Calculated properties

formula & space group & system & functional & remark & result & observed \\
\hline
K$_{2}$NaGdCl$_{6}$ & Fm-3m & - & PBE+U & - & largest on-site spin moment 6.850 μ_B & - \\
LuCoB4 & Pbam & - & DFT-PBE & - & largest on-site spin moment 0.000 μ_B & - \\
Fe$_{2}$Ir$_{3}$B & P4$_{3}$32 & - & DFT-PBE & - & largest on-site spin moment 2.910 μ_B & - \\
K$_{2}$Co$_{6}$O$_{7}$ & Pnnm & - & DFT-r2SCAN & - & largest on-site spin moment 2.540 μ_B & - \\
Ba$_{2}$Fe$_{2}$OS$_{2}$F$_{2}$ & I4/mmm & uniaxial strain ∥ [001]: -1.2% & DFT-PBE & - & largest on-site spin moment 3.496 μ_B & - \\
MnI$_{2}$ & - & two-dimensional (2D) nanosheet & DFT-HSE06 & - & largest on-site spin moment 4.550 μ_B & - \\
NaVSe$_{2}$O$_{8}$ & C2/m & - & DFT-r2SCAN & - & largest on-site spin moment 1.820 μ_B & - \\
V$_{6}$Pd$_{7}$Ga$_{16}$ & Fm-3m & - & DFT-PBE & - & largest on-site spin moment 1.800 μ_B & - \\
Sr$_{3}$Fe$_{2}$O$_{5}$ & Immm & -0.5% equibiaxial strain in (001) & HSEsol & - & largest on-site spin moment 3.346 μ_B & unstrained Sr3Fe2O5 (Immm): ordered moment 2.76 μB (for Fe, 1.4 K, neutron powder diffraction) \\
CuHgMnO$_{4}$ & Cmcm & - & DFT-r2SCAN & - & largest on-site spin moment 2.960 μ_B & - \\
RbSrCrO$_{3}$ & Cmce & - & DFT-r2SCAN & - & largest on-site spin moment 2.680 μ_B & - \\
Na$_{3}$Mn$_{2}$FeO$_{6}$ & P-1 & - & DFT-r2SCAN & - & largest on-site spin moment 4.090 μ_B & - \\
MgFeF$_{4}$ & Cmmm & - & DFT-PBEsol & - & largest on-site spin moment 3.666 μ_B & - \\
NbTi$_{3}$O$_{8}$ & C222 & -1% equibiaxial strain in (001) & DFT-PBE & - & largest on-site spin moment 0.086 μ_B; E$_{strain}$ 1.512 meV atom⁻¹; average in-plane stress (tensile positive) -1.897 GPa & - \\
YNiGa$_{4}$ & Cmcm & - & DFT-PBE & - & largest on-site spin moment 0.000 μ_B & - \\
CsAg$_{2}$Fe$_{2}$F$_{7}$ & I4/mmm & - & PBE+U & - & largest on-site spin moment 3.770 μ_B & - \\
Ge2MoCrTe6 & - & sheet, +2% uniaxial strain in its plane, at right angles to a shortest lattice vector, other dimensions held & DFT-HSE06 & - & largest on-site spin moment 3.393 μ_B & - \\
IrNiO$_{4}$ & Cmmm & - & DFT-r2SCAN & - & largest on-site spin moment 1.510 μ_B & - \\
CuCrVO$_{4}$ & Imma & - & PBE+U & - & largest on-site spin moment 3.660 μ_B & - \\
Sr$_{3}$CrO$_{4}$F & I4/mcm & - & DFT-r2SCAN & - & largest on-site spin moment 2.710 μ_B & - \\
FeS & P6$_{3}$/mmc & - & WC & doubtful & largest on-site spin moment 0.188 μ_B & FeS (hexagonal): ordered moment 4 μB (for Fe, neutron diffraction) \\
Bi$_{2}$FeAlO$_{6}$ & P4/mmm & at 3 gigapascals & DFT-PBE & doubtful & largest on-site spin moment 2.270 μ_B & - \\
CsFeTiF$_{6}$ & Imma & - & PBE+U & - & largest on-site spin moment 3.790 μ_B & - \\
maricite-type AgMnVO$_{4}$ & - & - & PBE+U & - & largest on-site spin moment 4.600 μ_B & - \\
LiVTaO4 & P4322 & - & PBE+U & - & largest on-site spin moment 2.650 μ_B & - \\
Lu$_{2}$NiSi$_{3}$ & Pnnm & - & DFT-PBE & - & largest on-site spin moment 0.000 μ_B & - \\
stannite Cu$_{2}$MnSnS$_{4}$ & I-42m & +0.75% equibiaxial strain in (001) & HSEsol & - & largest on-site spin moment 4.159 μ_B & Cu2MnSnS4 (I-42m): ordered moment 4.28 μB (for Mn, at 2 K, by neutron diffraction, on a single crystal) \\
NiO & R-3m & - & PBE+U & - & largest on-site spin moment 1.601 μ_B; Voigt–Reuss–Hill shear modulus 108.6 GPa; polycrystalline Young's modulus (Hill) 275.9 GPa; elastic stiffness constant C$_{11}$ 342.1 GPa; elastic stiffness constant C$_{12}$ 128.1 GPa; elastic stiffness constant C$_{13}$ 134.3 GPa & ordered moment 2 μB (rhombohedral, for Ni, neutron diffraction), shear modulus 90.5 GPa (trigonal, single crystal, 296 K, Hill average from single-crystal constants, ultrasonic pulse), Young's modulus 231.9 GPa (single crystal, 298 K, Voigt-Reuss-Hill average of measured pseudocubic elastic constants) \\
GdCoGa$_{4}$ & Cmcm & - & PBE+U & - & largest on-site spin moment 6.910 μ_B & - \\
AlBiFe₂O₆ & R3 & constrained to the ScBiFe₂O₆ lattice & r2SCAN+rVV10 & - & largest on-site spin moment 4.129 μ_B & - \\
MnTe & P63/mmc & at 1 GPa & SCAN & - & largest on-site spin moment 4.073 μ_B & MnTe (NiAs type, P63/mmc) at ambient pressure: ordered moment 5 μB (for Mn) \\
cubic perovskite SrCoO$_{3}$ & Pm-3m & antiferromagnetic order between adjacent (111) planes & DFT-PBE & - & largest on-site spin moment 1.723 μ_B; energy difference ΔE relative to the calculation started from ferromagnetic (FM) order 319.3 meV per Co atom & SrCoO3 (cubic perovskite, Pm-3m): ordered moment 2.1 μB (polycrystal, for Co, electrochemical synthesis) \\